First-principles data

According to GGA-PBEsol, CaFe₂HfO₆ [R32] has a magnetic moment per atom of 0.57 Bohr magnetons per atom. At the PBE+D3(BJ) level, InSbSe₂Te [R3m] shows a lowest optical phonon frequency at Γ (imaginary shown as negative) of 45.83 cm^-1. At the PET-OMAD-S (machine-learned potential) level, β-NaFeO2-type zinc germanium nitride (under +3% shear between [001] and [010]) shows a strain energy per atom of 2.629 meV/atom and a shear stress of 2.479 GPa. At the GGA-PBE level, a nanosheet of ordered GeS₀.₅Se₁.₅ (constrained to the Hf₂SSe₃ lattice) shows a mean nearest-neighbour distance of 2.576 angstrom, a thickness between the outermost atoms of 3.049 angstrom and an average distance from the Ge site to its 6 nearest neighbors of 2.599 angstrom. According to rVV10, Se₃SnTaTe [P3m1] has a ρ of 6.960 g cm⁻³, a mean nearest-neighbour distance of 2.797 angstrom, a length of lattice vector a of 3.604 angstrom, a cell length c of 14.09 angstrom and an average distance from the Sn site to its 6 nearest neighbors of 3.049 angstrom. According to GGA-PBEsol, AlGaSe₃ [Cm] has a length of lattice vector a of 16.17 angstrom, a length of lattice vector b of 3.801 angstrom, a cell length c of 7.372 angstrom, a ρ of 5.021 g cm⁻³, a mean nearest-neighbour distance of 2.440 angstrom and a lattice parameter β (conventional cell) of 103.0 deg. According to SevenNet-l3i5 (machine-learned potential), B₈CoMn [P2/m] has a VRH shear modulus G of 114.2 GPa, a VRH Young's modulus of 288.8 GPa, a Poisson's ratio νH in the Hill approximation of 0.264, a polycrystalline longitudinal elastic wave velocity vl of 8.845 km/s, a vt (polycrystal) of 5.005 km/s and an elastic Debye temperature θD of 854.4 K. According to SevenNet-0 (machine-learned potential), O₆RuSr₂Ti [I4/m] ((001) in-plane biaxial strain of -1.2%) has a strain energy per atom of 2.611 meV/atom and an average in-plane normal stress (+ tensile, − compressive) of -2.874 GPa. As measured, unstrained Zr0.5Ti0.5Se2 (P2/m) has a volume of 23.13 Å³/atom (diffraction). According to r2SCAN+D3(BJ), ordered Zr₀.₅Ti₀.₅Se₂ [P2/m] ((100) in-plane biaxial strain of -0.75%) has a V/N of 23.4 Å^3/atom. According to PBE+D3(BJ), NbSe₆Sn₂ [C2/m] has a V/N of 24.4 Å^3/atom. At the GGA-PBEsol level, NaCl-type strontium selenide (+3% (001) biaxial strain, out-of-plane dimension fixed) shows a directionally averaged hole effective mass (harmonic mean) of 0.417 m₀, a strain energy per atom of 17.72 meV/atom and an average in-plane normal stress (+ tensile, − compressive) of 2.984 GPa. As measured, unstrained Cs3Sb (alloy, Fd-3m) has a band gap of 1.6 eV (300 K). According to PBE+rVV10L, cubic Cs3Sb [Fm-3m] (-2% uniaxial strain along [110]) has a theoretical direct band gap of 0.923 eV. According to AM05, MnFeCo3Ni3 [P4mm] has a magnetic moment per atom of 1.28 Bohr magnetons per atom. According to GGA-PBEsol, Ge₃V [Pm-3n] (ε = +1.5% along [111], all other strain components zero) (remark: doubtful) has a spin polarisation near the Fermi level of -36.08 %. According to MEAM (force field), Pt3Cu [Pmmm] has a lowest optical phonon frequency at Γ (imaginary shown as negative) of 87.87 cm^-1. At the PBE+U level, Pb3Zr2SnO9 [Amm2] shows an electron band mass of 0.39 m₀. Experimentally, unstrained TiN (B1, Fm-3m) has a Debye temperature of 636 K (calorimetric, computed per mole of metal atoms, not per mole of all atoms, low-temperature specific heat). Experimentally, unstrained TiN (cubic, Fm-3m) has a Poisson's ratio of 0.19. According to GGA-PBE, titanium mononitride [Fm-3m] (constrained to the HfN lattice) has a C44 of 127.8 GPa, a Poisson's ratio νH in the Hill approximation of 0.156, a polycrystalline longitudinal elastic wave velocity vl of 7.275 km/s, a vt (polycrystal) of 4.646 km/s and an elastic Debye temperature θD of 670.5 K. According to HSE06@PBE, NaMgAs [P4/nmm] (-1.5% uniaxial strain along [001]) has a theoretical direct band gap of 1.705 eV. According to GGA-PBEsol, Cu₂InO₄Sc [P-3m1] has an electron band mass of 0.47 m₀. Experiment gives MoF3 (R-3c) a volume of 14.10 Å³/atom (diffraction). According to GGA-PBE, molybdenum trifluoride [R-3c] has a V/N of 13.9 Å^3/atom. At the PBE+D3(BJ) level, ordered W₀.₅Mo₀.₅Se₂ [Pmmn] shows a longest Mo bond length in the first coordination shell of 2.534 angstrom. At the GGA-PBE level, Sc3InN4 [Cmmm] shows a theoretical band-gap energy of 0.78 eV. At the GGA-PBEsol level, Fe₂NiPt [P2/m] (uniaxial [010] strain of +3%) shows a density of states within about 0.2 eV of the Fermi energy of 0.976 states/eV per atom, a spin polarisation near the Fermi level of -62.68 % and a highest spin moment of any atom of 2.819 μ_B. According to GGA-PBEsol, a nanosheet of molybdenum diselenide (remark: without LO-TO splitting) has a top zone-centre optical mode of 356 cm^-1.